DFT results

## NaAg3HfS4 (space group P-43m)
SOGGA11 results
me*: 0.43 m_0

## Co3Al2Si (space group P4/mmm), spins alternating (100) planes
r2SCAN meta-GGA results
mean density of states in a window of roughly ±0.4 eV centred on EF: 0.325 states/eV per atom
max. atomic spin moment ms: 0.754 μB
E − E(FM start): 12.07 meV per Co atom

## Cu3CS4 (space group I-42m), -0.5% uniaxial strain along [001]
DFT-LDA results
remark: doubtful: the average over energy may be far from the value at the Fermi level itself, and can even change the other way
mean density of states in a window of roughly ±0.2 eV centred on EF: 0.632 states/eV per atom

## orthorhombic antiperovskite Ca3SiO (space group Pnma)
HSE06 hybrid DFT results
mean atomic volume: 20.9 Å³/atom
experimental value: volume = 20.98 Å³/atom (diffraction)

## ordered Mg0.4Zn0.6S0.8Se0.2 (space group I-4m2)
DFT (PBEsol) results
me*: 0.19 m_0

## Mo2Co3Al (space group Cmmm)
MACE-MPA-0 (machine-learned potential) results
remark: without LO-TO splitting
highest-frequency Γ mode without LO–TO splitting: 384 cm⁻¹

## SrAgSn (space group P-62m)
HSE12s results
calculated band gap: 0.00 eV

## SrNbS3 (space group Pm-3m)
BLYP results
mean atomic volume: 23.9 Å³/atom

## GdMnRuGe2 (space group I-4m2)
mBEEF results
mean density of states in a window of roughly ±0.2 eV centred on EF: 0.282 states/eV per atom
near-EF spin polarization: -33.58 %
max. atomic spin moment ms: 6.977 μB

## GaAl4N2P3 (space group R3m), +1.6% biaxial strain in the (10-10) plane, other dimensions held
DFT (PBEsol) results
E_strained − E_unstrained: 6.377 meV/atom
direction-averaged in-plane stress σip (positive for tension): 3.906 GPa

## NpPd2Si2 (space group I4/mmm), +3.6% biaxial strain in the (110) plane, other dimensions held
DFT (PBEsol) results
remark: not the ground state
calculated band gap: 0.00 eV

## ordered AlP0.5As0.375Sb0.125 (space group P3m1)
GFN1-xTB (tight binding) results
isotropic shear modulus μ (Hill approximation): 18.24 GPa
VRH-averaged elastic modulus E: 50.27 GPa
second-order elastic constant C11: 100.3 GPa
second-order elastic constant C12: 67.09 GPa
second-order elastic constant C13: 36.99 GPa
second-order elastic constant C33: 137.2 GPa

## Ta2Pt9Ni (space group P4/mmm)
r2SCAN meta-GGA results
remark: doubtful; without LO-TO splitting
highest-frequency Γ mode without LO–TO splitting: 220 cm⁻¹

## Ti3MoAl2 (space group Cmmm), -3% biaxial strain in the (100) plane
r2SCAN meta-GGA results
maximum distance from Mo to its first-shell neighbors: 2.732 angstrom
out-of-plane strain ε⊥ for the (100) orientation: 1.836 %

## IrNi2Si4 (space group R-3m)
SCAN+rVV10 results
formation energy from the elements: -0.48 eV/atom

## Ni5Co2SiGe3 (space group P3m1), +3.6% shear strain between [1-100] and [11-20]
MACE-MPA-0 (machine-learned potential) results
E_strained − E_unstrained: 2.292 meV/atom
σ_shear: 1.664 GPa

## K2SiBr6 (space group I4/m)
DFT-LDA results
formation energy from the elements: -1.48 eV/atom

## In3As2Sb (space group Immm), +3% biaxial strain in the (001) plane, other dimensions held
HISS results
calculated band gap: 0.00 eV

## La4As2SbBi (space group P2/m), +2.4% uniaxial strain along [100]
TM results
calculated band gap: 0.00 eV

## ordered In1.5Ga0.5NAs (space group Pmm2)
PET-MAD-S 1.6 (machine-learned potential) results
K0: 89 GPa

## Ni5Ag2Sb (space group I4/mmm)
r2SCAN meta-GGA results
mean atomic volume: 13.1 Å³/atom

## U4Ir4TlIn (space group P4/m), +2.25% biaxial strain in the (001) plane
DFT-LDA results
mean density of states in a window of roughly ±0.2 eV centred on EF: 2.014 states/eV per atom
near-EF spin polarization: 35.26 %
max. atomic spin moment ms: 0.500 μB

## Bi6Se4S2Te3 (space group P-1)
PBE0 results
calculated minimum vertical band gap: 2.259 eV

## Nb4MoGa (space group P4/mcc), on the lattice of Hf4MoGa
DFT (PBEsol) results
mean density of states in a window of roughly ±0.4 eV centred on EF: 1.222 states/eV per atom